With r²SCAN+rVV10, we obtain for C19H19NO (space group Cc) a cell volume per atom of 8.5 Å³/atom.
With r²SCAN+U, we obtain for MnVO4·H2O (space group C2/c) a cell volume per atom of 11.2 Å³/atom.
With r²SCAN, we obtain for YVCo2Sb2 (space group Pmn21) a cell volume per atom of 18.4 Å³/atom.
With r²SCAN, we obtain for Sr2Ni3IrAs4 (space group P-4m2) a cell volume per atom of 17.5 Å³/atom.
Measurements on C10H10Cu2O12 (P21/c) find a volume of 10.19 Å³/atom (298 K, diffraction). With r²SCAN+rVV10, we obtain for C10H10Cu2O12 (space group P21/c) a cell volume per atom of 9.7 Å³/atom.
Calculations on RhSbAs (space group P21/c) with r²SCAN yield a cell volume per atom of 19.7 Å³/atom.
With r²SCAN+rVV10, we obtain for CsYbAlTe3 (space group Cmcm) a cell volume per atom of 36.6 Å³/atom.
Calculations on SrPtSb2 (space group P21/m) with r²SCAN+rVV10 yield a cell volume per atom of 26.6 Å³/atom.
With r²SCAN, we obtain for ScZrCu10 (space group Pmmm) a cell volume per atom of 13.6 Å³/atom.
With r²SCAN, we obtain for Sr5ZnGa6S15 (space group Ama2) a cell volume per atom of 23.6 Å³/atom.
Calculations on Sc2MnGeC (space group P4/mmm) with r²SCAN yield a cell volume per atom of 16.0 Å³/atom.
Calculations on Y3Ni19B10 (space group C2/m) with r²SCAN yield a cell volume per atom of 10.1 Å³/atom.
With r²SCAN, we obtain for Ba2Ta2O7 (space group Imma) a cell volume per atom of 14.8 Å³/atom.
With r²SCAN, we obtain for Li2CuH3 (space group C2/c) a cell volume per atom of 8.7 Å³/atom.
With r²SCAN, we obtain for Er3AlC (space group Pm-3m) a cell volume per atom of 22.2 Å³/atom.
With r²SCAN, we obtain for Hf4CoPd (space group P4/mcc) a cell volume per atom of 18.6 Å³/atom.
With r²SCAN, we obtain for Ni2CuGa2 (space group P4/mbm) a cell volume per atom of 12.4 Å³/atom.
With r²SCAN+rVV10, we obtain for CsNbSBr4 (space group C2) a cell volume per atom of 32.2 Å³/atom.
Calculations on TiAt2O7 (space group Cmcm) with r²SCAN yield a cell volume per atom of 14.5 Å³/atom.
With r²SCAN, we obtain for VFe2Rh (space group P4/mmm) a cell volume per atom of 12.8 Å³/atom.
With r²SCAN+U+rVV10, we obtain for Cs2NiBrCl6 (space group I4/mmm) a cell volume per atom of 29.2 Å³/atom.
With r²SCAN+rVV10, we obtain for BaIrAs (space group P213) a cell volume per atom of 24.7 Å³/atom.
With r²SCAN+rVV10, we obtain for BaMn2Bi2 (space group I4/mmm) a cell volume per atom of 29.3 Å³/atom.
Calculations on C15H14F2N2O (space group P21212) with r²SCAN+rVV10 yield a cell volume per atom of 9.3 Å³/atom.